Li2TaNbO6 [R3] was studied in TPSS, where its theoretical E$_{g}$ equals 3.7 eV.

tetragonal BiCl$_{2}$F [P4/mmm] was studied in r2SCAN, where its theoretical E$_{g}$ equals 1.7 eV.

The (100) surface of Sr2GaSbO6 [I4/m] (8.3 Å film) was studied in WC, where its theoretical E$_{g}$ equals 1.1 eV. When bulk Sr2GaSbO6 (I4/m) is measured, the band gap is 3.52 eV (powder, 295 K, diffuse reflectance).

Within HSE06@PBE, cubic BAs [F-43m] is found to have a theoretical E$_{g}$ of 1.8 eV. When BAs (F-43m) is measured, the band gap is 1.82 eV (cubic (zinc blende), single crystal, 300 K, UV-visible absorption).

Within TPSS, cubic PbSn$_{3}$Se$_{4}$ [Pm$\bar{3}$m] is found to have a theoretical E$_{g}$ of 0.0 eV.

litharge (plumbous oxide) was studied in revPBE, where its theoretical E$_{g}$ equals 1.4 eV. In experiments on it, the band gap is 1.9 eV (tetragonal alpha-PbO, optical measurement).

Within HSE06, CsNC [Amm2] is found to have a theoretical E$_{g}$ of 5.8 eV.

Within HSE06, orthorhombic Sn$_{3}$SiO$_{8}$ [Cmmm] is found to have a theoretical E$_{g}$ of 3.1 eV.

Within r2SCAN, the (11$\bar{2}$0) hexagonal AgSrAs surface [P6$_{3}$/mmc] (6.7 Å thin film) is found to have a theoretical E$_{g}$ of 0.1 eV.

Within revPBE+D3(BJ), hexagonal HgCaAs [P$\bar{6}$2m] is found to have a theoretical E$_{g}$ of 0.0 eV.

Within revPBE, the (100) orthorhombic VZrP surface [Pnma] (13.1 Å thin film) is found to have a theoretical E$_{g}$ of 0.0 eV.

cubic Hg$_{3}$MgLi$_{4}$ [Im$\bar{3}$m] was studied in r2SCAN, where its theoretical E$_{g}$ equals 0.0 eV.